Simulation summary

At the GFN1-xTB (tight binding) level, a neutral C antisite on the Ge site (C(Ge)) in Si2CGe (R3m) (28-atom supercell, +0.5% in-plane biaxial strain, (0001)-oriented in the ordered crystal's frame) shows a density of electronic states g(E) within roughly 0.4 eV on either side of the Fermi level of 0.101 states/eV per atom.

At the DFT-r2SCAN level, ordered Hf0.6Zr0.4N (Immm) shows a density of electronic states g(E) within roughly 0.4 eV on either side of the Fermi level of 0.298 states/eV per atom.

At the PBE+D3 level, a substitutional Ag impurity at the Ge site (Ag(Ge)) in MgGePb2N4 (I-4) (1-in-4 replacement) shows a density of electronic states g(E) within roughly 0.4 eV on either side of the Fermi level of 0.273 states/eV per atom.

At the DFT-PBEsol level, C15 CaAl2 (Fd-3m) shows a density of electronic states g(E) within roughly 0.4 eV on either side of the Fermi level of 0.503 states/eV per atom.

According to DFT-PBE, a substitutional vanadium impurity at the Ti site (next to 4 C and 2 N) in Ti5C2N3 (C2/m) (1-in-15 replacement) has a density of electronic states g(E) within roughly 0.4 eV on either side of the Fermi level of 0.348 states/eV per atom.

According to DFT-PBEsol, a neutral Nb antisite on the Ta site (Nb(Ta)) in TaNbC (P3m1) (cell size N_atoms = 27) has a density of electronic states g(E) within roughly 0.4 eV on either side of the Fermi level of 0.390 states/eV per atom.

At the WC level, NiCuAl2 (P4/mmm) shows a density of electronic states g(E) within roughly 0.4 eV on either side of the Fermi level of 0.240 states/eV per atom.

At the rev-vdW-DF2 level, LiPtF6 (R-3) shows a density of electronic states g(E) within roughly 0.4 eV on either side of the Fermi level of 0.598 states/eV per atom.

At the DFT-r2SCAN level, HfTiV2O8 (Pm) shows a density of electronic states g(E) within roughly 0.4 eV on either side of the Fermi level of 0.124 states/eV per atom, a spin polarization near E_F of 99.41 % and a largest atomic spin magnetic moment of 1.070 μ_B.

According to DFT-r2SCAN, HfMoCN (P3m1) has a density of electronic states g(E) within roughly 0.4 eV on either side of the Fermi level of 0.360 states/eV per atom.

At the DFT-r2SCAN level, a neutral Si antisite on the Al site (Si(Al)) in AlNbCSi (R3m) (cell size N_atoms = 28) shows a density of electronic states g(E) within roughly 0.4 eV on either side of the Fermi level of 0.262 states/eV per atom.

At the DFT-PBEsol level, Pt2Si (Pnma) shows a density of electronic states g(E) within roughly 0.4 eV on either side of the Fermi level of 0.146 states/eV per atom.

At the DFT-PBEsol level, RuRh2CoAl4 (P4mm) shows a density of electronic states g(E) within roughly 0.4 eV on either side of the Fermi level of 0.345 states/eV per atom.

At the DFT (LDA) level, ordered TiW0.5Mo0.5S4 (P3m1) (remark: doubtful) shows a density of electronic states g(E) within roughly 0.4 eV on either side of the Fermi level of 0.221 states/eV per atom.

At the DFT-r2SCAN level, a substitutional B impurity at the C site (B(C)) (next to 4 Hf and 2 Ti) in ordered Hf0.75Ti0.25C (Pm-3m) (1-in-16 replacement) shows a density of electronic states g(E) within roughly 0.4 eV on either side of the Fermi level of 0.151 states/eV per atom.

According to DFT-PBEsol, a substitutional W impurity at the Cr site (W(Cr)) in rock-salt CrN (Fm-3m) (1-in-16 replacement) (remark: not the ground state) has a density of electronic states g(E) within roughly 0.4 eV on either side of the Fermi level of 0.863 states/eV per atom, a spin polarization near E_F of 49.26 %, a net magnetic moment of the simulation cell (spin only) of 32.24 μ_B and a largest atomic spin magnetic moment of 1.873 μ_B.

At the DFT-PBEsol level, a neutral Au antisite on the Li site (Au(Li)) (next to 8 Li) in Li3Au (Fm-3m) (cell size N_atoms = 32) shows a density of electronic states g(E) within roughly 0.4 eV on either side of the Fermi level of 0.333 states/eV per atom.

According to DFT-r2SCAN, Fe3Pt3Sb2As (P-6) has a density of electronic states g(E) within roughly 0.4 eV on either side of the Fermi level of 0.646 states/eV per atom, a spin polarization near E_F of -41.88 % and a largest atomic spin magnetic moment of 2.973 μ_B.

In the lab, Fe2B (I4/mcm) shows an ordered moment of 1.9 μB (tetragonal CuAl2-type, for Fe). According to DFT-PBE, Fe2B (I4/mcm) has a density of electronic states g(E) within roughly 0.4 eV on either side of the Fermi level of 0.857 states/eV per atom, a spin polarization near E_F of -7.75 % and a largest atomic spin magnetic moment of 1.683 μ_B.

According to PW91, a substitutional Ge impurity at the Si site (Ge(Si)) (next to 2 Ni) in Hf3Ni2Si3 (Cmcm) (Ge doping level: 16.7%) has a density of electronic states g(E) within roughly 0.4 eV on either side of the Fermi level of 0.469 states/eV per atom.

At the rev-vdW-DF2 level, A15 Nb3Ge (Pm-3n) (remark: doubtful) shows a density of electronic states g(E) within roughly 0.4 eV on either side of the Fermi level of 1.037 states/eV per atom.

According to DFT-PBE, a substitutional Al impurity at the Si site (Al(Si)) in WSiC2 (R3m) (1-in-7 replacement) has a density of electronic states g(E) within roughly 0.4 eV on either side of the Fermi level of 0.374 states/eV per atom.

At the AM05 level, Nb substituting for Ti in Na2CuTiS4 (P-6m2) (1 in 4) (remark: doubtful) shows a density of electronic states g(E) within roughly 0.4 eV on either side of the Fermi level of 0.519 states/eV per atom.

At the DFT-r2SCAN level, O substituting for N in rock-salt HfN (Fm-3m) (1 in 16) shows a density of electronic states g(E) within roughly 0.4 eV on either side of the Fermi level of 0.284 states/eV per atom.

According to DFT-PBE, a neutral Te vacancy in a sheet of Hf3S2Se2Te2 (27-atom cell) has a density of electronic states g(E) within roughly 0.4 eV on either side of the Fermi level of 0.306 states/eV per atom.

At the DFT-PBEsol level, Cu substituting for Co (6-fold site) in Co2PdNiGe4 (Pm) (12.5% Cu) shows a density of electronic states g(E) within roughly 0.4 eV on either side of the Fermi level of 0.361 states/eV per atom.

At the LAK level, a substitutional Se impurity at the N site (Se(N)) (site 1 of 2) in Hf3CN2 (P6322) (Se doping level: 8.33%) shows a density of electronic states g(E) within roughly 0.4 eV on either side of the Fermi level of 0.231 states/eV per atom.

At the DFT-PBEsol level, In4BAs2Sb3 (Cm) shows a density of electronic states g(E) within roughly 0.4 eV on either side of the Fermi level of 0.108 states/eV per atom.

At the DFT-PBEsol level, Pd substituting for Cu in CoCu (P63/mmc) (1 in 18) shows a density of electronic states g(E) within roughly 0.4 eV on either side of the Fermi level of 1.025 states/eV per atom, a spin polarization near E_F of -64.55 %, a net magnetic moment of the simulation cell (spin only) of 27.61 μ_B and a largest atomic spin magnetic moment of 1.545 μ_B.

At the PW91 level, a substitutional Te impurity at the P site (Te(P)) in SrCuP (P63/mmc) (1-in-8 replacement) (remark: doubtful) shows a density of electronic states g(E) within roughly 0.4 eV on either side of the Fermi level of 0.216 states/eV per atom.

At the r²SCAN+rVV10 level, a substitutional Bi impurity at the Te site (Bi(Te)) in CdI2-type TiTe2 (doped with 25% bismuth and biaxially strained by -1.6% in the (0001) plane) shows a density of electronic states g(E) within roughly 0.4 eV on either side of the Fermi level of 0.484 states/eV per atom.

At the DFT-PBEsol level, a substitutional As impurity at the P site (As(P)) (site 2 of 3) in ordered Ta0.5Nb0.5Mo2P3 (Cm) (1-in-12 replacement) shows a density of electronic states g(E) within roughly 0.4 eV on either side of the Fermi level of 0.430 states/eV per atom.